GGA-PBEsol run on tetragonal Pb2GeSSe2 in I4mm, no. 107, on the lattice of Pb2SnSSe2 finished: calculated lowest direct bandgap = 0.568 eV
vdW-DF2 run on 1T-PtSe2 in P-3m1, +1% uniaxial strain along [11-20] finished: lowest Γ-point phonon frequency excluding acoustic modes (imaginary reported as negative) = 136.5 cm-1
HSE06 hybrid DFT run on NaMnSe2 in I-4m2 (remark: doubtful: it relaxed to a cell whose proportions differ from the given one's by over 8%; without LO-TO splitting) finished: highest optical phonon frequency at Γ = 258 cm-1
BEEF-vdW run on PtNi2Co3 in P4/mmm, on the lattice of PtNi2Al3 finished: DOS within ~0.2 eV of EF = 1.667 states/eV per atom, spin polarisation near the Fermi level = -82.87 %, maximum spin magnetic moment on a single atom = 1.923 Bohr magnetons
HSEsol run on Mg2HgZn3Se6 in P3m1 finished: electron effective mass m* = 0.13 m_0
MACE-MPA-0 (machine-learned potential) run on Y2Se3 in Fddd finished: atomic volume = 29.6 Å³ per atom
PET-OMat-S+D3(BJ) (machine-learned potential) run on trigonal GaSrSb in P3m1, no. 156 (remark: without LO-TO splitting) finished: highest optical phonon frequency at Γ = 173 cm-1
PBEsol+SOC run on NiSnO3 in R3c (remark: not the ground state) finished: magnetic moment per atom = 0.40 Bohr magnetons per atom
r2SCAN meta-GGA run on triclinic ZnMg5S2Se2Te2 in P1, no. 1 finished: electron effective mass m* = 0.22 m_0
HSE06 hybrid DFT run on tetragonal Sc2CS in I-42d, no. 122 finished: calculated lowest direct bandgap = 2.005 eV
HSE06 hybrid DFT run on tetragonal SnNbSr2O6 in I4/m, no. 87 finished: ΔEf = -2.49 eV/atom
HSE06 hybrid DFT run on half-Heusler PtHfGe, +2.4% uniaxial strain along [001] finished: atomic volume = 19.4 Å³ per atom
HSE06 hybrid DFT run on monoclinic AlWO4 in C2/m, no. 12, -1% biaxial strain in the (010) plane (remark: without LO-TO splitting) finished: highest optical phonon frequency at Γ = 932 cm-1
MEAM (force field) run on 27R-SiC, +1.5% uniaxial strain along [1-100] finished: atomic volume = 10.4 Å³ per atom; vs observed: unstrained SiC (27-layer polytype, R3m): volume 10.34 Å³/atom (diffraction)
MS-B86bl run on α-BeO, +2% biaxial strain in the (10-10) plane finished: atomic volume = 7.3 Å³ per atom; vs observed: unstrained BeO (P63mc): volume 6.90 Å³/atom (diffraction)
HSE12s run on cubic YLa3O in Pm-3m, no. 221, at 0.5 GPa finished: calculated bandgap = 0.00 eV
mBEEF run on Nd2PtPdP2 in P-6m2, on the lattice of La2PtPdP2 finished: magnetic moment per atom = 1.12 Bohr magnetons per atom
MACE-MPA-0 (machine-learned potential) run on Ru2Ga2Ge in P-3m1 finished: shear modulus (VRH average) = 44.56 GPa, Hill-averaged Young's modulus = 120.4 GPa, second-order elastic constant C11 = 189.6 GPa, second-order elastic constant C12 = 103.9 GPa, second-order elastic constant C13 = 98.97 GPa, second-order elastic constant C33 = 234.3 GPa
HSE06 hybrid DFT run on trigonal Cd2Pb4Se5Te in P-3m1, no. 164 finished: calculated bandgap = 0.77 eV
TPSS run on tetragonal Ru3NbSi2 in P4/mmm, no. 123 finished: ΔEf = -0.59 eV/atom
r²SCAN+D3(BJ)+SOC run on monoclinic SbN2Se2 in C2/m, no. 12 finished: atomic volume = 25.4 Å³ per atom
r2SCAN meta-GGA run on monoclinic VTaCaO6 in Cm, no. 8 (remark: doubtful) finished: electron effective mass m* = 2.77 m_0
r2SCAN meta-GGA run on monoclinic Ti2Sc2O7 in C2/m, no. 12 finished: average distance between Sc and its 6 nearest neighbours = 2.127 Å
GGA-PBEsol run on TiNb in Fd-3m finished: atomic volume = 17.0 Å³ per atom